At the r²SCAN level, TlAlSb2 [P-4m2, no. 115] shows a stiffness matrix element C44 of 30.36 GPa, a polycrystalline Poisson's ratio ν (Hill average) of 0.276, a polycrystalline P-wave velocity of 3.565 km/s, a transverse sound velocity vt of the polycrystalline aggregate of 1.982 km/s and a Debye temperature (elastic) of 204.5 K.
According to HSE06@PBE, InTe (indium monotelluride) [R3m, no. 160] (+1.2% (0001) biaxial strain) (remark: doubtful: the gap is so narrow that the bands may be crossed or inverted) has a calculated smallest direct gap of 0.118 eV. In experiments on unstrained InTe (I4/mcm), the band gap is 0.22 eV (polycrystal, optical absorption).
At the GGA-PBE level, CaMgNH [C2, no. 5] shows a calculated energy band gap of 2.28 eV.
At the GGA-PBEsol level, GeTiO4 [P321, no. 150] shows a calculated energy band gap of 3.58 eV.
At the DFT-LDA level, FeTe [Fm-3m] (remark: not the ground state) shows a volume of 19.2 Å^3/atom. As measured, FeTe (P63/mmc) has a volume of 17.67 Å³/atom (diffraction).
At the SevenNet-0+D3(BJ) (machine-learned potential) level, TiSnS4 [P3m1] (-2.25% uniaxial strain along [11-20]) shows a strain energy of 3.400 meV/atom and a longitudinal stress in uniaxial tension (+) or compression (−) of -2.404 GPa.
At the GGA-PBE level, Ga2PAs [P3m1] shows a volume of 22.2 Å^3/atom.
At the rSCAN level, PbSnP2 [P-6m2] shows a calculated energy band gap of 0.00 eV.
At the GGA-PBEsol level, InBGaAl2As5 [R3m, no. 160] shows a D_calc of 4.718 g/cm3, an average nearest-neighbour interatomic distance of 2.363 Å, a cell parameter a of 3.941 Å, a lattice constant c of 48.98 Å and an average first-shell bond length around the As site of 2.428 Å.
At the rev-vdW-DF2 level, TeCrO6 [Amm2, no. 38] shows a density of electronic states g(E) within roughly 0.2 eV on either side of the Fermi level of 0.223 states/eV per atom.
According to GGA-PBEsol, Sn5GeSi4 [R3m] has a cell parameter a of 4.216 Å, a lattice constant c of 52.77 Å, a D_calc of 4.775 g/cm3, an average nearest-neighbour interatomic distance of 2.550 Å, a min. Ge–1NN distance of 2.416 Å and a first-shell Ge bond distance (max.) of 2.521 Å.
At the HSE06@PBE level, LiAuO [Fddd, no. 70] (uniaxial strain ε = -2.25% along [100]) shows a calculated energy band gap of 1.43 eV.